Computed values

* W2CSi (Pmn21): PBEsol lowest optical phonon frequency at Γ (imaginary shown as negative) 83.94 cm⁻¹
* Hf2MnFeRu4 (I4/mmm), on the lattice of Ta2MnFeRu4: r2SCAN lowest optical phonon frequency at Γ (imaginary shown as negative) 97.06 cm⁻¹
* GaAlBSb3 (Imm2, No. 44): PBEsol lowest optical phonon frequency at Γ (imaginary shown as negative) 51.17 cm⁻¹, directionally averaged lattice thermal conductivity κL at 300 K 19.62 W/m-K, isotropic average of the lattice thermal conductivity tensor at 300 K in the absence of isotopic disorder 20.22 W/m-K
* BaAlIn2Ge (Imm2): HSE06 lowest optical phonon frequency at Γ (imaginary shown as negative) 44.73 cm⁻¹
* Bi2O2Se (I4/mmm, No. 139), +1.2% shear strain between [100] and [001]: PBEsol lowest optical phonon frequency at Γ (imaginary shown as negative) 54.36 cm⁻¹, directionally averaged lattice thermal conductivity κL at 300 K 2.682 W/m-K, κ_lat ⊥ c at 300 K 3.235 W/m-K, c-axis lattice thermal conductivity at 300 K 1.574 W/m-K, isotropic average of the lattice thermal conductivity tensor at 300 K in the absence of isotopic disorder 2.700 W/m-K [lab value: unstrained Bi2O2Se (I4/mmm): thermal conductivity 1 W/(m K) (polycrystal, 295 K, measured total); unstrained Bi2O2Se (I4/mmm): thermal conductivity 1.74 W/(m K) (single crystal, in the basal plane, 300 K, frequency-domain thermoreflectance), thermal conductivity 0.92 W/(m K) (single crystal, along c, 300 K, frequency-domain thermoreflectance)]
* Ag5Sn (P-62m, No. 189), +2% biaxial strain in the (0001) plane, other dimensions held: PBEsol lowest optical phonon frequency at Γ (imaginary shown as negative) 65.16 cm⁻¹
* LiLuC2O6 (R-3, No. 148): r2SCAN+D4 lowest optical phonon frequency at Γ (imaginary shown as negative) 104.2 cm⁻¹, average ε∞ 2.894, polarization-averaged long-wavelength refractive index 1.701, ne − no -0.215
* ordered Cd0.5Zn0.5In2O4 (R3m, No. 160): HSE06 lowest optical phonon frequency at Γ (imaginary shown as negative) 82.15 cm⁻¹
* ordered In0.25Ga0.75P0.75As0.25 (R3m, No. 160), -1.5% biaxial strain in the (0001) plane, other dimensions held: GFN1-xTB (tight binding) lowest optical phonon frequency at Γ (imaginary shown as negative) 30.88 cm⁻¹
* Ta5Rh (P4/mmm, No. 123), -2% biaxial strain in the (001) plane: PBEsol lowest optical phonon frequency at Γ (imaginary shown as negative) 78.06 cm⁻¹
* MgHfPtZn (F-43m, No. 216): HSE06 lowest optical phonon frequency at Γ (imaginary shown as negative) 92.18 cm⁻¹
* Li6SbO5I (F-43m, No. 216): r2SCAN+D3(BJ)-ATM lowest optical phonon frequency at Γ (imaginary shown as negative) 88.22 cm⁻¹, average ε∞ 3.341, polarization-averaged long-wavelength refractive index 1.828, ne − no 0.000